Q: What does DFT (PBEsol) give for orthorhombic Zn₄N₂Se [Cmcm, No. 63]?
A: The formation enthalpy is 0.04 eV atom⁻¹.

Q: What does PET-OMat-S+D3(BJ) (machine-learned potential) give for orthorhombic Mg₄SSe₃ [Pmm2, No. 25]?
A: The formation enthalpy is -1.29 eV atom⁻¹.

Task: estimate the PET-OMat-S (machine-learned potential) result for tetragonal IrV₅Si₂ [P4̄m2, No. 115].
Answer: formation enthalpy -0.57 eV atom⁻¹

Task: estimate the MACE-MPA-0 (machine-learned potential) result for InYPd5AsP [P4mm].
Answer: formation enthalpy -0.75 eV atom⁻¹

Task: estimate the DFT (PBEsol) result for cubic FeRuHfGe [F4̄3m, No. 216].
Answer: formation enthalpy -0.51 eV atom⁻¹

Task: estimate the hybrid DFT (HSE06) result for monoclinic Al₇N₂P₂As₃ [Cm, No. 8].
Answer: formation enthalpy -0.67 eV atom⁻¹

Q: What does SevenNet-l3i5 (machine-learned potential) give for tetragonal SnIn₃Ag₁₂ [P4/mmm, No. 123]?
A: The formation enthalpy is -0.04 eV atom⁻¹.

Q: What does DFT (PBEsol) give for NbZrCoSi2 [C2/m]?
A: The formation enthalpy is -0.87 eV atom⁻¹.

Q: What does vdW-DF2 give for hexagonal InNiLa [P6̄2m, No. 189]?
A: The formation enthalpy is -0.49 eV atom⁻¹.

Q: What does DFT (PBEsol) give for tetragonal Ag₃RuSc₄ [P4/mmm, No. 123]?
A: The formation enthalpy is -0.39 eV atom⁻¹.

Q: What does DFT (r2SCAN) give for Au2Sn3 [P63/mmc]?
A: The formation enthalpy is -0.09 eV atom⁻¹.

Task: estimate the DFT (r2SCAN) result for BaAl4O7 [C2/c].
Answer: formation enthalpy -3.37 eV atom⁻¹

Q: What does vdW-DF give for trigonal BiCaAsO₆ [P312, No. 149] (remark: doubtful: it includes the strain energy of another functional's geometry)?
A: The formation enthalpy is -1.49 eV atom⁻¹.

Task: estimate the rev-vdW-DF2 result for WSnPtS6 [P3m1].
Answer: formation enthalpy -0.49 eV atom⁻¹

Task: estimate the optPBE-vdW result for monoclinic NbAlSc₂O₇ [C2/m, No. 12] (C2/m configuration, 0% heteroatomic pairs).
Answer: formation enthalpy -3.31 eV atom⁻¹

Q: What does RPA@r2SCAN give for tetragonal Bi₂Ca₂KCs [P4mm, No. 99]?
A: The formation enthalpy is -0.84 eV atom⁻¹.

Q: What does MACE-MPA-0 (machine-learned potential) give for tetragonal CoPt₆Si₇ [P4/mmm, No. 123] (remark: doubtful: it relaxed to a cell whose proportions differ from the given one's by over 8%)?
A: The formation enthalpy is -0.24 eV atom⁻¹.

Task: estimate the hybrid DFT (HSE06) result for rhombohedral Nb₂WV₂ [R3̄m, No. 166].
Answer: formation enthalpy 0.02 eV atom⁻¹

Task: estimate the PET-OMat-S (machine-learned potential) result for tetragonal Sn₂Zn₂Ca [I4/mmm, No. 139].
Answer: formation enthalpy -0.25 eV atom⁻¹

Q: What does DFT (PBEsol) give for pyrochlore sodium tantalum oxide?
A: The formation enthalpy is -2.63 eV atom⁻¹.
Experiment gives NaTaO3 (orthorhombic perovskite, Pnma) a formation enthalpy of -1378 kJ/mol (powder, 298 K, oxide melt solution calorimetry with thermochemical cycle).

Task: estimate the mBEEF result for Ag2CdGeS2Se2 [Fmm2] (remark: doubtful: it includes the strain energy of another functional's geometry).
Answer: formation enthalpy -0.37 eV atom⁻¹

Q: What does DFT-LDA give for trigonal Ni₃PdPt₂ [P3m1, No. 156] (remark: doubtful: it includes the strain energy of another functional's geometry)?
A: The formation enthalpy is 0.08 eV atom⁻¹.

Q: What does PET-OMAD-S (machine-learned potential) give for CaMgGa4 [P6/mmm]?
A: The formation enthalpy is -0.34 eV atom⁻¹.

Q: What does DFT (r2SCAN) give for triclinic Li₄SiGeS₆ [P1, No. 1]?
A: The formation enthalpy is -1.14 eV atom⁻¹.

Task: estimate the r2SCAN-L result for LuCu3P2 [P-3m1].
Answer: formation enthalpy -0.54 eV atom⁻¹

Task: estimate the DFT-LDA result for orthorhombic Al₄GeO₄ [Cmc2₁, No. 36] (remark: doubtful: it includes the strain energy of another functional's geometry).
Answer: formation enthalpy -2.36 eV atom⁻¹

Task: estimate the SevenNet-l3i5 (machine-learned potential) result for hexagonal InBr₂I [P6₃/mmc, No. 194] (remark: doubtful: it relaxed to a cell whose proportions differ from the given one's by over 8%).
Answer: formation enthalpy -0.49 eV atom⁻¹

Q: What does DFT (PBEsol) give for orthorhombic CoSc₂As [Amm2, No. 38]?
A: The formation enthalpy is -0.85 eV atom⁻¹.

Q: What does MACE-MPA-0 (machine-learned potential) give for monoclinic In₃Cd₂ZnV [C2/m, No. 12]?
A: The formation enthalpy is 0.15 eV atom⁻¹.

Q: What does DFT (r2SCAN) give for LaRhP [I41md]?
A: The formation enthalpy is -1.41 eV atom⁻¹.

Task: estimate the r2SCAN+rVV10 result for trigonal AlSe₂ [P3̄m1, No. 164] (remark: doubtful: it includes the strain energy of another functional's geometry).
Answer: formation enthalpy -0.62 eV atom⁻¹

Q: What does hybrid DFT (HSE06) give for triclinic Al₆Zr₃HfSc₂ [P1, No. 1] (remark: doubtful: it includes the strain energy of another functional's geometry)?
A: The formation enthalpy is -0.47 eV atom⁻¹.